Compound, Space group, System, Theory, Remark, Highest optical phonon frequency at Γ [1/cm], measured
Ta2CrIr, P4/mmm, -, BLYP, without LO-TO splitting, 259, -
SrS2, Immm, -, PBEsol, without LO-TO splitting, 464, "SrS2 (C2/c): highest zone-centre phonon = 474 cm⁻¹ (nanostructure, Raman)"
CuInSiSe4, I-4, -, PBEsol, without LO-TO splitting, 411, -
Cd2AlNO2, Cmc21, -, r2SCAN+D3(BJ), without LO-TO splitting, 804, -
Ta3Nb5Au2, Amm2, at 4 GPa, PBEsol, without LO-TO splitting, 230, -
TaTi2AlB, P4/mmm, -, PET-MAD-S 1.6 (machine-learned potential), without LO-TO splitting, 756, -
ScHfZnGa, P4mm, -, PBEsol, without LO-TO splitting, 228, -
Ta3WAs4, C2, -, PET-OMAD-S (machine-learned potential), without LO-TO splitting, 284, -
Cu4Sn, I4/m, +1.6% biaxial strain in the (001) plane, PET-MAD-S 1.6 (machine-learned potential), without LO-TO splitting, 188, -
NbPt, Pmma, +3.6% shear deformation between [010] and [001], HSE06, without LO-TO splitting, 208, -
Ga2Al3N3P2, R3m, at 5 GPa, r²SCAN, without LO-TO splitting, 755, -
Ti4Mo, I4/m, -, SevenNet-l3i5 (machine-learned potential), without LO-TO splitting, 196, -
TaNb2N3, R32, -, PBEsol, without LO-TO splitting, 575, -
HgZn2Se3, Imm2, -, PET-OMAD-S+D3(BJ) (machine-learned potential), without LO-TO splitting, 236, -
wolframite-type MgMoO4, P2/c, P = 6 GPa, r²SCAN, without LO-TO splitting, 927, -
SrGa4O7, C2/c, "uniaxial strain ∥ [010]: +1.5%, transverse dimensions constant", r²SCAN, without LO-TO splitting, 816, -
CaMnCr4Se8, F-43m, -, PET-OMat-S (machine-learned potential), without LO-TO splitting, 269, -
Sn2PtSSe5, P3m1, -, rVV10, without LO-TO splitting, 276, -
HfOsIrAl, F-43m, -, PET-OMAD-S+D3(BJ) (machine-learned potential), without LO-TO splitting, 299, -
Y6In2GaP3, C2/m, +0.5% equibiaxial strain in (010), PET-OMat-S (machine-learned potential), without LO-TO splitting, 303, -
Rb3AuI2, Immm, -, HSE03, without LO-TO splitting, 76, -
LaTiBiO6, P312, at the lattice parameters of LaZrBiO6, SevenNet-l3i5 (machine-learned potential), without LO-TO splitting, 573, -
LuBi2O4Cl, P4/mmm, at the lattice parameters of SmBi2O4Cl, PET-OMat-S (machine-learned potential), without LO-TO splitting, 515, -
Na4BaP2, R-3m, at the lattice parameters of Na4RaP2, PET-MAD-S 1.6 (machine-learned potential), without LO-TO splitting, 248, -